{"formula": "cubic gallium nitride", "case": "under uniaxial strain of -1.6% in the [110] direction", "experiment": "unstrained GaN (P63mc): volume = 11.52 Å³/atom (diffraction)", "xc": "GFN1-xTB (tight binding)", "cell volume per atom [Å³/atom]": 13}
{"formula": "PtTi₃", "sg": "Pm3̄m, no. 221", "experiment": "PtTi3 (Pm-3n): volume = 15.91 Å³/atom (diffraction)", "xc": "DFT (LDA)", "cell volume per atom [Å³/atom]": 15}
{"formula": "SnKAs", "sg": "P6₃mc, no. 186", "experiment": "volume = 31.21 Å³/atom (diffraction)", "xc": "PET-MAD-S 1.6 (machine-learned potential)", "cell volume per atom [Å³/atom]": 31}
{"formula": "C₁₆H₁₁ClO", "sg": "P1, no. 1", "case": "biaxially strained by -0.5% in the (001) plane", "experiment": "unstrained C16H11ClO (P1): volume = 10.22 Å³/atom (100 K, diffraction)", "xc": "rVV10", "cell volume per atom [Å³/atom]": 10}
{"formula": "ordered In₂SSe₀.₅Te₁.₅", "sg": "Imm2, no. 44", "xc": "MACE-MPA-0 (machine-learned potential)", "cell volume per atom [Å³/atom]": 28}
{"formula": "Cd3Pb2Se3TeS", "sg": "Cm", "xc": "hybrid DFT (HSE06)", "cell volume per atom [Å³/atom]": 33}
{"formula": "ordered Sn₀.₅Si₀.₅O₂", "sg": "P312, no. 149", "case": "biaxially strained by +1.5% in the (0001) plane", "xc": "DFT (r2SCAN)", "cell volume per atom [Å³/atom]": 20}
{"formula": "ordered LaIr₂Ge₀.₅Si₁.₅", "sg": "P4̄m2, no. 115", "xc": "DFT (r2SCAN)", "cell volume per atom [Å³/atom]": 18}
{"formula": "ZrNiGe", "sg": "Pnma", "xc": "DFT-PBEsol", "cell volume per atom [Å³/atom]": 15}
{"formula": "Mo₄Ta₂Nb₃", "sg": "P3̄m1, no. 164", "xc": "DFT (r2SCAN)", "cell volume per atom [Å³/atom]": 17}
{"formula": "Al₂Ga₂NP₃", "sg": "Cm, no. 8", "case": "biaxially strained by +1% in the (100) plane", "xc": "DFT (r2SCAN)", "cell volume per atom [Å³/atom]": 18}
{"formula": "Ni₅VAs", "sg": "P4/mmm, no. 123", "xc": "vdW-DF2", "cell volume per atom [Å³/atom]": 13}
{"formula": "MoRuN₂", "sg": "R3̄m, no. 166", "xc": "MACE-MPA-0 (machine-learned potential)", "cell volume per atom [Å³/atom]": 10}
{"formula": "NbZrC₂", "sg": "P4/mmm, no. 123", "xc": "DFT (r2SCAN)", "cell volume per atom [Å³/atom]": 12}
{"formula": "Sn₃PdP₄", "sg": "Pc, no. 7", "xc": "DFT (r2SCAN)", "cell volume per atom [Å³/atom]": 24}
{"formula": "PbInTi₄N₂", "sg": "P6̄m2, no. 187", "case": "biaxially strained by -2.4% in the (0001) plane", "xc": "DFT-PBEsol", "cell volume per atom [Å³/atom]": 14}